* SnHg₃Se₄ in I4̄2m, +1% axial strain in the [100] direction: DFT (LDA) (remark: doubtful: the gap is so narrow that the bands may be crossed or inverted) calculated E_g 0.12 eV
* C₅H₁₀N₂O₇P₂ in P1̄: r2SCAN+D4 hole eff. mass (directional harmonic avg.) 3.672 mₑ
* C₆H₁₄N₂Te₁₀ in P1̄, -1.6% axial strain in the [100] direction: HISS+SOC calculated E_g 1.39 eV
* TaCr₄Al₃ in P4/mmm: DFT-PBEsol density of electronic states g(E) within roughly 0.2 eV on either side of the Fermi level 0.684 states/eV per atom, spin polarization ratio near the Fermi energy -1.78 %, VRH shear modulus G 96.20 GPa, isotropic Young's modulus in the Voigt–Reuss–Hill (VRH) scheme 237.5 GPa, elastic stiffness constant C11 255.8 GPa, elastic stiffness constant C12 115.4 GPa
* MgAs₄O₈ in P1̄: SevenNet-0 (machine-learned potential) (remark: doubtful: it includes the strain energy of another functional's geometry) enthalpy of formation -1.31 eV atom⁻¹
* Ag₂TcF₆ in P3̄m1: DFT-r2SCAN atomic volume 12.8 Å³ per atom
* Hf₄C₂AsSe in P6̄m2: DFT-r2SCAN atomic volume 15.8 Å³ per atom
* 21H-SiC, biaxial ε_∥ = +2%, (0001) plane: r2SCAN+D3(BJ) atomic volume 10.6 Å³ per atom; vs experiment: unstrained SiC (24-layer polytype, R3m): volume = 10.37 Å³/atom (diffraction)
* TiNi₄Al₅ in P4/mmm, biaxial ε_∥ = +2%, (001) plane: TM density of electronic states g(E) within roughly 0.2 eV on either side of the Fermi level 0.499 states/eV per atom
* Ni₅In₂Sn in I4/mmm: RPA@r2SCAN enthalpy of formation -0.07 eV atom⁻¹
* PtCu₈ in I4/mmm: PET-OMat-S (machine-learned potential) (remark: without LO-TO splitting) highest phonon wavenumber at q = 0 (without LO–TO splitting) 229 cm^-1
* Nb₃WCo₂Ge₃ in Amm2: HISS (remark: doubtful) atomic volume 15.1 Å³ per atom
* K₂PdF₆ in Fm3̄m: DFT-PBEsol enthalpy of formation -2.13 eV atom⁻¹; vs experiment: K2PdF6 (P-3m1): formation enthalpy = -2040 kJ/mol (at 298 K, by solution calorimetry)
* MgMnRu₂ in R3̄m: DFT-r2SCAN bulk modulus B_0 166 GPa
* 3R-AgGaO₂, biaxial ε_∥ = +0.75%, (0001) plane: DFT-HSE06 calculated minimum direct band gap 3.454 eV, E_strained − E_unstrained 1.161 meV per atom, average in-plane normal stress (+ tensile, − compressive) 2.267 GPa; vs experiment: unstrained AgGaO2 (Pna21): band gap = 2.2 eV (powder)
* Na₂CdGeSe₃Te in Cm: DFT-r2SCAN Na-site bond length averaged over the 4 nearest neighbours 2.985 Å